formula & symmetry & system & functional & remark & result & experiment \\
\hline
HfTiSiGeO8 & I-4m2 & - & WC & doubtful & average electron effective mass 4.63 m0 & - \\
In$_{3}$Ni$_{2}$ & P$\bar{3}$m1, No. 164 & - & PBEsol & - & average volume per atom 17.3 Å^3/atom & volume = 17.65 Å³/atom (diffraction) \\
Fe2Ni3 & - & (001) film, about 13 Å thick ({110} on the underlying cubic axes), with Pt for the outermost Ni & r2SCAN & - & net spin moment 1.60 μB per atom & - \\
S$_{5}$Se$_{3}$Sn$_{2}$Zr$_{2}$ & - & isolated sheet & SevenNet-0 (machine-learned potential) & - & heat of formation -0.92 eV/atom & - \\
Sc2AlInO6 & R3 & - & MACE-MPA-0 (machine-learned potential) & - & average volume per atom 11.4 Å^3/atom & - \\
GeMoSi & I4mm, No. 107 & neutral antisite germanium on the silicon sublattice, 27-atom supercell, referenced to the pure elements & PET-OMat-S (machine-learned potential) & - & formation enthalpy 0.50 eV & - \\
ordered Sn$_{0.25}$Si$_{0.75}$C & P3m1, No. 156 & neutral antisite tin on the silicon sublattice (site 1 of 3), supercell of 32 atoms & HSE06@PBE & - & calculated width of the largest electronic gap close to E$_{F}$ 1.916 eV; calculated gap between the highest occupied and lowest unoccupied levels 1.916 eV & - \\
AlFe$_{3}$ & Fm$\bar{3}$m, No. 225 & zinc substitutional on aluminum, substituted fraction x = 1/8 & PET-OMat-S (machine-learned potential) & - & substitution energy 1.02 eV & - \\
NbS$_{4}$Sn & P$\bar{3}$m1, No. 164 & bromine substitutional on sulfur (next to 3 Nb), substituted fraction x = 1/16 & SevenNet-l3i5 (machine-learned potential) & doubtful: it includes the strain energy of another functional's geometry & substitution energy -0.65 eV & - \\
Ni$_{2}$Si & Fm$\bar{3}$m, No. 225 & (110)-oriented surface, 9.4 Å slab & PBE & - & nearest-neighbor distance averaged over all atoms 2.279 Å; slab thickness between the outermost nuclei 7.640 Å; minimum interatomic distance 2.255 Å & - \\
Al$_{3}$GaIn$_{2}$N$_{6}$ & P3m1, No. 156 & - & PBEsol & - & calculated width of the largest electronic gap close to E$_{F}$ 1.971 eV; calculated gap between the highest occupied and lowest unoccupied levels 1.971 eV & - \\
MgSiTe3 & R3m & 2D sheet, 1L nanosheet & r2SCAN & doubtful & work function 4.90 eV & - \\